Computed values

* Br2 Cl1 Ti1 [Amm2], (100) in-plane biaxial strain of -1%: HSE06+D3 calculated smallest direct gap 1.702 eV, energy relative to the unstrained cell 0.850 meV/atom, mean in-plane stress, positive in tension -0.191 GPa
* Pd6Au5In [P2/m]: r²SCAN shear modulus (Hill average) 39.68 GPa, Young's modulus (Hill average) 110.0 GPa, Poisson's ratio (Hill average) 0.387, longitudinal speed of sound in a polycrystal 3.821 km/s, transverse speed of sound in a polycrystal 1.643 km/s, elastic Debye temperature 217.7 K
* Pb2 Sn1 Sr1 Te4 [P4/mmm]: PET-OMat-S (machine-learned potential) bulk modulus 37 GPa
* Ag1 In1 P2 S5 Se1 [P1]: r2SCAN+D3(BJ) mean electron mass 0.33 m_e
* MgCd3S3Se [Pmmm], +1.5% biaxial strain in the (100) plane: HSE calculated band gap 0.7 eV
* NbMoRuNi [F-43m]: HSE (remark: doubtful: it includes the strain energy of another functional's geometry) energy of formation 0.1 eV/atom
* C4 Lu1 Mn4 Sc1 [F222], (001) in-plane biaxial strain of +1.2%: PET-MAD-S 1.6 (machine-learned potential) energy relative to the unstrained cell 2.952 meV/atom, mean in-plane stress, positive in tension 3.724 GPa
* Fe1 O6 Sn2 Zn1 [R3]: GGA-PBEsol density of states within about 0.2 eV of the Fermi level 0.508 states/eV per atom, spin polarisation near the Fermi level -95.58 %, largest spin moment on one atom 3.562 μB
* Al1 Zn1 Zr2 [P4/mmm]: SOGGA volume 18 Å³/atom
* Cd1 Cu2 Se3 Si1 Te1 [Cm]: GGA-PBEsol hole mass (harmonic mean over directions) 0.152 m_e
* C7 Si9 [P3m1]: DFT-LDA density of states within about 0.4 eV of the Fermi level 0.203 states/eV per atom
* orthorhombic calcium zirconate: HSE volume 13 Å³/atom; vs expt.: volume = 12.87 Å³/atom (diffraction)
* B8N2AsP3Sb2 [C2]: SCAN mean electron mass 0.30 m_e
* manganese gallium selenide [I4̄], +0.5% axial strain in the [001] direction: WC largest spin moment on one atom 4.191 μB; vs expt.: unstrained MnGa2Se4 (I-4): ordered moment = 4.8 μB (for Mn, neutron powder diffraction at 4.2 and 3 K)
* AgZnGaS3 [Cm], +1% biaxial strain in the (001) plane: mBJ calculated smallest direct gap 1.937 eV
* Zn7Al [Fm-3m]: r2SCAN+SOC volume 15 Å³/atom
* C₄H₁₀N₂O₄ [P2₁2₁2₁], (001) in-plane biaxial strain of -1.5%: MACE-MPA-0+D3(BJ) (machine-learned potential) volume 8 Å³/atom; vs expt.: unstrained C4H10N2O4 (P212121): volume = 8.11 Å³/atom (diffraction)
* Cd1 Mg1 S1 Te1 [R3m]: HSE calculated band gap 1.2 eV
* Pd2NiSn [P4/mmm]: TM mean Fermi velocity 1.779 10⁵ m/s
* C6H18Cr2N12 [R-3], +1.6% uniaxial strain along [1-100]: HSE mean electron mass 2.98 m_e
* Co2 Fe1 Pt5 [Cmmm]: r²SCAN volume 14 Å³/atom
* Cu1 F4 Na2 [P2₁/c]: PET-OMat-S (machine-learned potential) volume 13 Å³/atom; vs expt.: volume = 12.26 Å³/atom (diffraction)
* Hf3 O10 Sr4 [I4/mmm]: MACE-MPA-0 (machine-learned potential) energy of formation -3.5 eV/atom
* Au4 Zr1 [I4/m], (001) in-plane biaxial strain of +2%: MS-B86bl density of states within about 0.2 eV of the Fermi level 0.311 states/eV per atom